{"compound": "indium monosulfide", "space_group": "R3m", "system": "on the lattice of InSe", "method": "MACE-MPA-0+D3(BJ) (machine-learned potential)", "remark": "without LO-TO splitting", "highest-frequency Γ mode without LO–TO splitting [cm^-1]": 268, "measured": "unstrained InS (Pnnm): highest zone-centre phonon 317.6 cm⁻¹ (single crystal, 300 K, Raman scattering)"}
{"compound": "LaAlO3", "space_group": "P63/mmc", "method": "DFT-PBEsol", "remark": "without LO-TO splitting", "highest-frequency Γ mode without LO–TO splitting [cm^-1]": 890}
{"compound": "TiCo", "space_group": "Pm-3m", "system": "-0.75% biaxial strain in the (001) plane", "method": "PET-OMat-S (machine-learned potential)", "remark": "without LO-TO splitting", "highest-frequency Γ mode without LO–TO splitting [cm^-1]": 223}
{"compound": "SnCdSSe", "space_group": "R3m", "method": "DFT-PBEsol", "remark": "without LO-TO splitting", "highest-frequency Γ mode without LO–TO splitting [cm^-1]": 193}
{"compound": "CdMg6Se2Te5", "space_group": "R3m", "method": "MACE-MPA-0 (machine-learned potential)", "remark": "without LO-TO splitting", "highest-frequency Γ mode without LO–TO splitting [cm^-1]": 283}
{"compound": "MgPb2TeO6", "space_group": "Fm-3m", "system": "+1.5% biaxial strain in the (001) plane", "method": "DFT-PBEsol", "remark": "without LO-TO splitting", "highest-frequency Γ mode without LO–TO splitting [cm^-1]": 743, "measured": "unstrained MgPb2TeO6 (Fm-3m): highest zone-centre phonon 761 cm⁻¹ (powder, Raman)"}
{"compound": "wurtzite copper(I) chloride", "space_group": "P63mc", "system": "+2% uniaxial strain along [1-100]", "method": "PET-OMat-S+D3(BJ) (machine-learned potential)", "remark": "without LO-TO splitting", "highest-frequency Γ mode without LO–TO splitting [cm^-1]": 276, "measured": "unstrained CuCl (F-43m): highest zone-centre phonon 173 cm⁻¹ (single crystal, 80 K, Raman)"}
{"compound": "Fe4Co3Pd", "space_group": "Im-3m", "method": "DFT (LDA)", "remark": "without LO-TO splitting", "highest-frequency Γ mode without LO–TO splitting [cm^-1]": 334}
{"compound": "GaBNP", "space_group": "P3m1", "method": "DFT (LDA)", "remark": "without LO-TO splitting", "highest-frequency Γ mode without LO–TO splitting [cm^-1]": 928}
{"compound": "Ta5NbN6", "space_group": "P-6", "method": "PET-OMAD-S (machine-learned potential)", "remark": "without LO-TO splitting", "highest-frequency Γ mode without LO–TO splitting [cm^-1]": 707}
{"compound": "beta-TaNO", "space_group": "P21/c", "method": "DFT (LDA)", "remark": "without LO-TO splitting", "highest-frequency Γ mode without LO–TO splitting [cm^-1]": 844, "measured": "highest zone-centre phonon 835 cm⁻¹ (powder, Raman at ambient conditions)"}
{"compound": "dhcp copper", "system": "+0.5% uniaxial strain along [11-20]", "method": "DFT-PBEsol", "remark": "without LO-TO splitting", "highest-frequency Γ mode without LO–TO splitting [cm^-1]": 270}
{"compound": "Ta4Co7Cu", "space_group": "C2/m", "method": "EAM (force field)", "remark": "without LO-TO splitting", "highest-frequency Γ mode without LO–TO splitting [cm^-1]": 420}
{"compound": "CSi3", "space_group": "R3m", "method": "GFN1-xTB (tight binding)", "remark": "without LO-TO splitting", "highest-frequency Γ mode without LO–TO splitting [cm^-1]": 636}
{"compound": "ZnCdGaAl3O8", "space_group": "R3m", "system": "-1.5% biaxial strain in the (0001) plane", "method": "DFT-r2SCAN", "remark": "without LO-TO splitting", "highest-frequency Γ mode without LO–TO splitting [cm^-1]": 836}
{"compound": "CaMgPt3O8", "space_group": "R3m", "method": "MACE-MPA-0 (machine-learned potential)", "remark": "without LO-TO splitting", "highest-frequency Γ mode without LO–TO splitting [cm^-1]": 589}
{"compound": "NiPt3Si4", "space_group": "Pm", "method": "MACE-MPA-0 (machine-learned potential)", "remark": "without LO-TO splitting", "highest-frequency Γ mode without LO–TO splitting [cm^-1]": 406}
{"compound": "ordered Ta0.8Nb0.2P", "space_group": "P-6m2", "method": "DFT-PBEsol", "remark": "without LO-TO splitting", "highest-frequency Γ mode without LO–TO splitting [cm^-1]": 409}
{"compound": "Ba2HfZrO6", "space_group": "P4/mmm", "method": "DFT-PBEsol", "remark": "without LO-TO splitting", "highest-frequency Γ mode without LO–TO splitting [cm^-1]": 726}
{"compound": "CuCd3Zn2O6", "space_group": "P3m1", "method": "MACE-MPA-0 (machine-learned potential)", "remark": "without LO-TO splitting", "highest-frequency Γ mode without LO–TO splitting [cm^-1]": 536}
{"compound": "In3PAs2", "space_group": "I-4m2", "method": "DFT-PBE", "remark": "without LO-TO splitting", "highest-frequency Γ mode without LO–TO splitting [cm^-1]": 285}
{"compound": "GaBiO4", "space_group": "P3121", "method": "SevenNet-0 (machine-learned potential)", "remark": "without LO-TO splitting", "highest-frequency Γ mode without LO–TO splitting [cm^-1]": 653}
{"compound": "Ca2HfSnO6", "space_group": "I4/m", "method": "MACE-MPA-0 (machine-learned potential)", "remark": "without LO-TO splitting", "highest-frequency Γ mode without LO–TO splitting [cm^-1]": 784}
{"compound": "B4AlNAs4", "space_group": "R3m", "system": "on the lattice of B4AlNP4", "method": "DFT-PBEsol", "remark": "without LO-TO splitting", "highest-frequency Γ mode without LO–TO splitting [cm^-1]": 996}